Computed values

Crystal, Symmetry, System, Theory, Remark, Result, experiment
LaY3Te4F4, P2/m, -, HSE06, -, calculated energy band gap 1.03 eV, -
Zn4SSe3, I-42m, -1% uniaxial strain parallel to [001], PBEsol, -, minimum optical phonon frequency ω_min at the Γ point (imaginary modes negative) 71.48 cm⁻¹; mean electronic dielectric constant ε_∞ 7.077; zero-frequency electronic refractive index (directional average) 2.660; birefringence (n_e − n_o) -0.009, -
W2RhNi, Pmm2, -, MACE-MPA-0 (machine-learned potential), -, average volume per atom 14.2 A^3/atom, -
BeZn2CdSe4, P-42m, -, PBEsol, -, average electron effective mass 0.12 m0, -
L12 Pt3In, Pm-3m, -, SCAN+rVV10, -, average volume per atom 15.6 A^3/atom, volume 15.86 Å³/atom (diffraction)
AlNiP, P-6m2, -, LDA, -, DOS within ~0.2 eV of E_F 0.362 states/eV per atom; mean carrier speed at the Fermi energy 7.948 10⁵ m/s, -
AlN, R3m, -, r²SCAN, -, average volume per atom 10.4 A^3/atom, AlN (P63mc): volume 10.43 Å³/atom (diffraction)
TiRhCu2, P4/mmm, -, HSE06, -, average volume per atom 13.2 A^3/atom, -
Cs2TlCl3, Immm, -1.5% biaxial strain in the (001) plane, HSE06, -, lattice parameter along the a axis 4.763 Å; unit-cell edge length b 6.785 Å; length of lattice vector c 14.76 Å; volumetric mass density 4.015 g/cc; nearest-neighbor distance averaged over all atoms 3.345 Å; shortest Cs–X distance (X in the first shell) 3.398 Å, -
YZrTe, P4/nmm, using the ScZrTe cell parameters, PBEsol, -, DOS within ~0.2 eV of E_F 0.541 states/eV per atom; isotropically averaged Drude plasma energy 3.679 eV; intraband plasma frequency ω_p (E ∥ ab) 4.185 eV; intraband plasma frequency ω_p (E ∥ c) 2.358 eV; orientation-averaged ρλ product 18.32 10⁻¹⁶ Ω m²; (ρλ)_ab 15.06 10⁻¹⁶ Ω m², -
MgHg2ZnTe4, Pmm2, -, PBEsol, -, average electron effective mass 0.04 m0, -
Sn3ZnO4, Amm2, (001) in-plane biaxial strain of -1%, r²SCAN0, -, calculated energy band gap 2.14 eV, -
CdZn5S4Te2, P3m1, -, PBEsol, without LO-TO splitting, ω_max(Γ) 331 cm⁻¹, -
NbV3Ni8, Immm, (001) in-plane biaxial strain of -0.5%, r²SCAN, -, longest Nb–X distance (X = first-shell neighbor) 2.581 Å; lattice strain perpendicular to the (001) planes 0.324 %, -
Sr2Ca, I4/mmm, -, PBEsol, -, (ρλ)_c 22.90 10⁻¹⁶ Ω m², -
WAlO4, Cmmm, (001) in-plane biaxial strain of -1%, PBEsol, -, DOS within ~0.2 eV of E_F 0.215 states/eV per atom; E_strained − E_unstrained 3.170 meV atom⁻¹; mean in-plane normal stress in the tension-positive convention -5.214 GPa, -
InGa5P5Sb, P3m1, +2.4% biaxial strain in the (0001) plane, r²SCAN+SOC, -, E_strained − E_unstrained 13.42 meV atom⁻¹; mean in-plane normal stress in the tension-positive convention 3.803 GPa, -
BaLaAgS3, Cmcm, -1.5% uniaxial strain parallel to [001], MACE-MPA-0 (machine-learned potential), without LO-TO splitting, ω_max(Γ) 264 cm⁻¹, -
Nb2AgC, P6_3/mmc, -, MS-PBEl, -, average volume per atom 15.1 A^3/atom, -
GaAlAsSb, Pmc2_1, -, TPSS, doubtful: it includes the strain energy of another functional's geometry, ΔE_f -0.24 eV per atom, -
Pb2ZrTiO6, Cm, -1.5% biaxial strain in the (010) plane, HSE06+BSE, -, refractive index at 589 nm including excitonic effects 2.612, "PbZr0.5Ti0.5O3 (alloy, P4mm): refractive index 2.54 (film, ellipsometry at 633 nm)"
PbLa2TiO6, R-3, -, SevenNet-0 (machine-learned potential), -, G_Hill 36.16 GPa; aggregate Young's modulus Y (VRH) 96.52 GPa; stiffness matrix element C11 194.3 GPa; stiffness matrix element C12 104.9 GPa; stiffness matrix element C13 44.46 GPa; stiffness matrix element C33 135.5 GPa, -
TaTiRu10, Imm2, -, AM05, doubtful: it includes the strain energy of another functional's geometry, mixing enthalpy with respect to P-62m TaRu5 and P-62m TiRu5 2.657 meV atom⁻¹, -
Ni2As, P4/nmm, using the Cu2As cell parameters, r²SCAN+rVV10, -, DOS within ~0.2 eV of E_F 0.951 states/eV per atom, -